Computed values

Crystal & Space group & Case & Method & Remark & Result & measured \\
\hline
CaInN & P4/nmm & - & LDA & - & formation energy -0.8 eV per atom & - \\
CdHg$_2$SnTe$_4$ & I$\bar{4}$ & lattice parameters set to CdHg$_2$ZnTe$_4$ values & HSE06 & - & calculated band gap 0.6 eV & - \\
Ti$_2$Fe$_3$P$_2$ & R3m & lattice parameters set to Ti$_2$Ru$_3$P$_2$ values & PBEsol & - & lowest optical phonon at the zone centre (negative if imaginary) 143.6 cm⁻¹ & - \\
AlSiCN & P3m1 & +3% isotropic strain within the (11$\bar{2}$0) plane & PBEsol & - & volume 11 Å³ per atom & - \\
In$_3$GaAsPSb$_2$ & Cm & -1% isotropic strain within the (001) plane & PET-OMAD-S (machine-learned potential) & - & energy relative to the unstrained cell 1.437 meV/atom; mean in-plane stress, positive in tension -0.812 GPa & - \\
HgZn$_5$S$_4$Te$_2$ & R3 & - & HISS & - & calculated smallest direct gap 1.979 eV & - \\
CaRuN & P4$_2$/mmc & - & SCAN+rVV10 & - & density of states within about 0.2 eV of the Fermi level 0.521 states/eV per atom & - \\
MgHgZnTe$_3$ & Pmm2 & - & LDA & - & hole mass (harmonic mean over directions) 0.154 m_e & - \\
Ti4N2PSe & P-6m2 & - & MACE-MPA-0 (machine-learned potential) & - & elastic constant C44 140.3 GPa; Poisson's ratio (Hill average) 0.258; longitudinal speed of sound in a polycrystal 7.983 km/s; transverse speed of sound in a polycrystal 4.559 km/s; elastic Debye temperature 647.9 K & - \\
PtTe5 & P2/m & +1.12% shear strain between [010] and [100] & r²SCAN & without LO-TO splitting & highest zone-center phonon frequency 161 cm⁻¹ & - \\
Cd$_4$HgSeTe$_4$ & I$\bar{4}$ & under uniaxial strain of -2.4% in the [110] direction & HSE06 & - & lattice constant c 6.561 Å; density 6.100 g/cm³; mean distance to the nearest neighbour 2.750 Å; shortest distance from Se to its first shell of neighbours 2.672 Å; longest distance from Se to its first shell of neighbours 2.676 Å; mean transverse strain 0.877 % & - \\
Rb2NaRhI4Br2 & C2/m & - & r2SCAN+D3(BJ) & without LO-TO splitting & highest zone-center phonon frequency 242 cm⁻¹ & - \\
Hf$_5$TiS$_6$ & P$\bar{6}$2m & -1% isotropic strain within the (0001) plane & PET-OMAD-S (machine-learned potential) & - & volume 16 Å³ per atom & - \\
HfSnS2Te2 & P-3m1 & - & r2SCAN+rVV10 & - & calculated band gap 0.0 eV & - \\
FeMn4 & I4/m & at 8 GPa & HSE06 & - & volume 15 Å³ per atom & - \\
ScRhGe & P-62m & - & r²SCAN & - & density of states within about 0.2 eV of the Fermi level 0.359 states/eV per atom & - \\
Ca3GaO & Pm-3m & -0.8% biaxial strain in the (001) plane & LDA & doubtful: the k-mesh, or the interpolation on it, may be too coarse & energy relative to the unstrained cell 1.116 meV/atom; mean in-plane stress, positive in tension -0.822 GPa & - \\
Cu$_2$SnSb$_2$ & R$\bar{3}$m & - & PET-OMat-S (machine-learned potential) & - & elastic constant C11 82.52 GPa; elastic constant C12 40.40 GPa; elastic constant C13 61.68 GPa; elastic constant C33 76.60 GPa; elastic constant C44 20.11 GPa & - \\
CuNbO$_3$ & C2/m & -1% isotropic strain within the (001) plane & r²SCAN & - & volume 14 Å³ per atom & unstrained CuNbO3 (C2/m): volume 13.54 Å³/atom (diffraction) \\
tin dioxide & I$\bar{4}$ & - & HSE06 & - & calculated band gap 4.1 eV & SnO2 (P42/mnm): band gap 3.6 eV (bulk) \\
NiIn2 & Fm-3m & - & PBEsol & - & resistivity at 300 K 5 μΩ cm & - \\
GaAl$_2$PAs$_2$ & P3m1 & +2.4% isotropic strain within the (0001) plane & PBEsol & - & volume 23 Å³ per atom & - \\
Zn$_3$SSe$_2$ & P3m1 & - & HSE06 & - & calculated band gap 2.5 eV & - \\
HgTe & F-43m & - & r²SCAN & - & lattice constant a 6.579 Å; density 7.655 g/cm³; mean distance to the nearest neighbour 2.849 Å; shortest distance from Hg to its first shell of neighbours 2.849 Å; longest distance from Hg to its first shell of neighbours 2.849 Å & a = 6.462 Å (zincblende, 298 K), density 8.09 g/cm³ (cubic) \\
PtCo4Pd & P2/m & - & PBEsol+SOC & - & density of states within about 0.2 eV of the Fermi level 0.904 states/eV per atom; largest spin moment on one atom 1.791 μB; largest orbital moment on one atom, in size 0.076 μB & - \\
Ga$_2$SbBi & I$\bar{4}$2d & - & PBEsol & - & lowest optical phonon at the zone centre (negative if imaginary) 35.91 cm⁻¹ & - \\
NbMo2Se2Te4 & P3m1 & - & r2SCAN+rVV10 & - & formation energy -0.5 eV per atom & - \\
Sr$_2$PdCu & R3m & -2% isotropic strain within the (11$\bar{2}$0) plane & PBEsol & - & volume 30 Å³ per atom & - \\
CdZn$_3$Se$_2$Te$_2$ & R3m & under uniaxial strain of +0.75% in the [11$\bar{2}$0] direction & r2SCAN+D3(BJ) & - & energy relative to the unstrained cell 0.280 meV/atom; uniaxial stress, positive in tension 0.450 GPa & - \\
Ni$_2$AuSn$_2$ & P3m1 & at a pressure of 3 GPa & WC & - & lowest optical phonon at the zone centre (negative if imaginary) 76.59 cm⁻¹ & - \\
Sr$_2$CaPbTe$_4$ & P2/m & under uniaxial strain of +1.5% in the [001] direction & evGW0@r2SCAN & - & calculated band gap 3.0 eV & - \\
MoRuGe & P$\bar{6}$m2 & - & r²SCAN & - & density of states within about 0.2 eV of the Fermi level 0.348 states/eV per atom; mean Fermi velocity 5.424 10⁵ m/s; Drude plasma energy (mean over directions) 4.855 eV; Drude plasma energy (in the basal plane) 4.976 eV; Drude plasma energy (along c) 4.604 eV; resistivity times mean free path, ρλ (mean over directions) 13.99 10⁻¹⁶ Ω m² & - \\